{"formula": "hydrogen (H)", "sg": "P6_3/mmc", "case": "4 GPa", "xc": "PET-MAD-S 1.6+D3(BJ) (machine-learned potential)", "cell volume per atom [Å3/atom]": 6.3}
{"formula": "TaGe", "sg": "Fm-3m", "xc": "MS2", "cell volume per atom [Å3/atom]": 17.4}
{"formula": "C15 Co2Nb", "sg": "Fd-3m", "case": "+2% equibiaxial strain in (001)", "xc": "BLYP", "cell volume per atom [Å3/atom]": 13.5, "measured": "unstrained Co2Nb (Fd-3m): volume = 12.95 Å³/atom (diffraction)"}
{"formula": "HgZn5Te6", "sg": "P3m1", "xc": "Stillinger-Weber (force field)", "cell volume per atom [Å3/atom]": 29.2}
{"formula": "AuNiTi2", "sg": "P4mm", "case": "-1.2% equibiaxial strain in (100)", "xc": "MACE-MPA-0 (machine-learned potential)", "cell volume per atom [Å3/atom]": 15.1}
{"formula": "Pt2Ta", "sg": "Immm", "xc": "TM", "cell volume per atom [Å3/atom]": 15.6, "measured": "Pt2Ta (Cmcm): volume = 15.90 Å³/atom (diffraction)"}
{"formula": "W5NbTa4", "sg": "P4/mmm", "xc": "PET-OMAD-S (machine-learned potential)", "cell volume per atom [Å3/atom]": 16.5}
{"formula": "WMoTi4C4", "sg": "Pm", "xc": "DFT-HSE06", "cell volume per atom [Å3/atom]": 11.4}
{"formula": "Co2ZrLaSi2", "sg": "P-3m1", "xc": "vdW-DF2", "cell volume per atom [Å3/atom]": 18.8}
{"formula": "magnesium indium telluride (MgIn2Te4)", "sg": "I4/m", "xc": "DFT-HSE06", "cell volume per atom [Å3/atom]": 36.1}
{"formula": "hexagonal zinc monoselenide", "case": "3 GPa", "xc": "DFT (LDA)", "cell volume per atom [Å3/atom]": 20.8, "measured": "ZnSe (P63mc) at ambient pressure: volume = 22.39 Å³/atom (diffraction)"}
{"formula": "NaH2N", "sg": "Pmmn", "xc": "DFT-r2SCAN", "cell volume per atom [Å3/atom]": 9.4, "measured": "NaH2N (Fddd): volume = 11.79 Å³/atom (diffraction)"}